DFT results

1. B-Ta2O5 (space group C2/c), +2.25% uniaxial strain along [100], other dimensions held: evGW0@r2SCAN calculated minimum direct energy gap 4.940 eV [expt.: unstrained Ta2O5 (Amm2): band gap 4.0 eV (powder, diffuse reflectance)]
2. C<sub>10</sub>H<sub>4</sub>N<sub>2</sub>S<sub>2</sub> (space group P2<sub>1</sub>/c, monoclinic), +2% biaxial strain parallel to (010): DD-r2SCANH calculated minimum direct energy gap 3.835 eV
3. C<sub>10</sub>H<sub>10</sub>Br<sub>2</sub>O<sub>2</sub> (space group Cc, monoclinic): HSE06+D3 calculated minimum direct energy gap 2.814 eV, hole effective mass (harmonic mean over directions) 3.213 mₑ
4. Bi<sub>2</sub>SbGaS<sub>6</sub> (space group R3m, rhombohedral), pressure: 1.5 GPa: HSE06+D3(BJ) calculated minimum direct energy gap 0.908 eV, hole effective mass (harmonic mean over directions) 0.363 mₑ
5. ordered Hf<sub>0.5</sub>Zr<sub>0.5</sub>MoO<sub>5</sub> (space group P-1, triclinic): HSE calculated minimum direct energy gap 3.708 eV
6. GaIn<sub>5</sub>P<sub>5</sub>As (space group P3m1, trigonal): r2SCANh calculated minimum direct energy gap 1.069 eV
7. Y4LaIn3O12 (space group P-1): r²SCAN calculated minimum direct energy gap 3.680 eV
8. InNaPH (space group P6<sub>3</sub>mc, hexagonal): r²SCAN calculated minimum direct energy gap 1.952 eV
9. ordered Ga<sub>0.5</sub>Al<sub>0.5</sub>P<sub>0.25</sub>Sb<sub>0.75</sub> (space group C2, monoclinic), cell parameters taken from Ga<sub>2</sub>Al<sub>2</sub>AsSb<sub>3</sub>: r²SCAN calculated minimum direct energy gap 1.082 eV
10. sulphur (space group P-1, triclinic), pressure: 1 GPa: HSE06+D3(BJ) calculated minimum direct energy gap 3.228 eV
11. AlLuB<sub>2</sub>O<sub>6</sub> (space group R-3, rhombohedral): HSE calculated minimum direct energy gap 7.870 eV
12. gold scandium indium sulfide Au<sub>2</sub>ScInS<sub>4</sub> (space group P222<sub>1</sub>, orthorhombic): sX-LDA calculated minimum direct energy gap 2.125 eV
13. lanthanum disilicate (space group C2/m, monoclinic), pressure: 10 GPa: LC-ωPBE calculated minimum direct energy gap 11.98 eV, median optical transition energy E<sub>med</sub> 18.59 eV
14. B<sub>6</sub>As<sub>5</sub>Sb (space group Cm, monoclinic): HSE12s calculated minimum direct energy gap 1.673 eV
15. K4Mg2SnSi (space group Amm2): HSE calculated minimum direct energy gap 0.805 eV, hole effective mass (harmonic mean over directions) 0.883 mₑ
16. cubic titanium(IV) sulfide, shear strain of +2.25% between the [001] and [110] directions: HSE12s calculated minimum direct energy gap 0.235 eV